When K2IrC2 [P-3m1] is calculated with r2SCAN+rVV10, the calculated E_g is 0.00 eV. We ran r2SCAN+rVV10 on trigonal GeSbCl [No. 156] and found that its calculated E_g is 1.16 eV. We ran DD-r2SCANH on beta-oxovanadium(V) phosphate and found that its calculated E_g is 4.16 eV. When PbBrF [P4/nmm] is calculated with HSE06, the calculated E_g is 3.59 eV. We ran HSE06 on Li4CaAs2 [P63/mmc] and found that its calculated E_g is 1.41 eV. We ran DD-RSH-CAM with spin-orbit coupling on chalcopyrite AgAlSe2 [I-42d] and found that its calculated E_g is 2.85 eV. Measurements on AgAlSe2 (I-42d) find a band gap of 2.55 eV. We ran HSE06 on Cs2BeGeSe4 [Fddd] and found that its calculated E_g is 2.90 eV. When monoclinic Ag₂GaSe₂I [No. 9] is calculated with DD-r2SCANH with spin-orbit coupling, the calculated E_g is 1.90 eV. We ran r2SCAN on Hf₂AlC MAX phase [No. 194] and found that its calculated E_g is 0.00 eV. We ran HSE06 on spinel cadmium aluminum selenide and found that its calculated E_g is 2.42 eV. As measured, CdAl2Se4 (I-4) has a band gap of 3.08 eV (13 K, optical energy gap). We ran HSE06 on rhombohedral thallium bismuth disulfide [No. 160] and found that its calculated E_g is 1.01 eV. As measured, TlBiS2 (R-3m) has a band gap of 0.4 eV. When PbZn4Te5 [P3m1] is calculated with r2SCAN, the calculated E_g is 1.53 eV. We ran HSE06 on NaLiS [P4/nmm] and found that its calculated E_g is 4.20 eV. When trigonal LaSbSiO₆ [No. 149] is calculated with HSE06, the calculated E_g is 5.80 eV. We ran HSE06 on CuCdSi3As5 [P1] and found that its calculated E_g is 1.32 eV. We ran HSE06 on InSnSbO6 [Cm] and found that its calculated E_g is 2.71 eV. When tetragonal HgBe₃Te₄ [No. 121] is calculated with r2SCAN, the calculated E_g is 1.48 eV. When AcBr3 [P63/m] is calculated with DD-r2SCANH with spin-orbit coupling, the calculated E_g is 6.09 eV. When YGaSeO6 [P312] is calculated with HSE06, the calculated E_g is 4.76 eV. We ran HSE06 on Li2CaSbH [P4/mmm] and found that its calculated E_g is 0.62 eV. We ran HSE06 on Ga2GeI2 [I-4m2] and found that its calculated E_g is 1.66 eV. We ran HSE06 on CsHfF5 [Pnma] and found that its calculated E_g is 9.25 eV. We ran r2SCAN+rVV10 on Rb2SnTe5 [I4/mcm] and found that its calculated E_g is 0.81 eV. We ran r2SCAN+rVV10 on La3NiCl3 [Pm-3m] and found that its calculated E_g is 0.00 eV.